Simulation summary

## face-centered cubic elemental rhodium
DFT-PBE results
bulk modulus: 252 GPa
measured: bulk modulus 282 GPa (298 K)

## Ru3Sb (Pm-3m)
DFT-r2SCAN results
bulk modulus: 253 GPa

## V3O2F4 (Pmn21)
PET-OMat-S (machine-learned potential) results
bulk modulus: 119 GPa

## B3 magnesium monoxide
MACE-MPA-0 (machine-learned potential) results
bulk modulus: 114 GPa
measured: MgO (periclase, Fm-3m): bulk modulus 160.3 GPa

## zincblende scandium(III) nitride
SevenNet-l3i5 (machine-learned potential) results
bulk modulus: 147 GPa
measured: ScN (Fm-3m): bulk modulus 221 GPa (powder, synchrotron XRD in a diamond anvil cell to 53.9 GPa)

## wurtzite GaN (P63mc)
PET-OMat-S (machine-learned potential) results
bulk modulus: 171 GPa
measured: bulk modulus 188 GPa (hexagonal)

## NaTi4BiO8 (R3m)
SevenNet-0 (machine-learned potential) results
bulk modulus: 122 GPa

## Ge3Si3N8 (R3)
MACE-MPA-0+D3(BJ) (machine-learned potential) results
bulk modulus: 224 GPa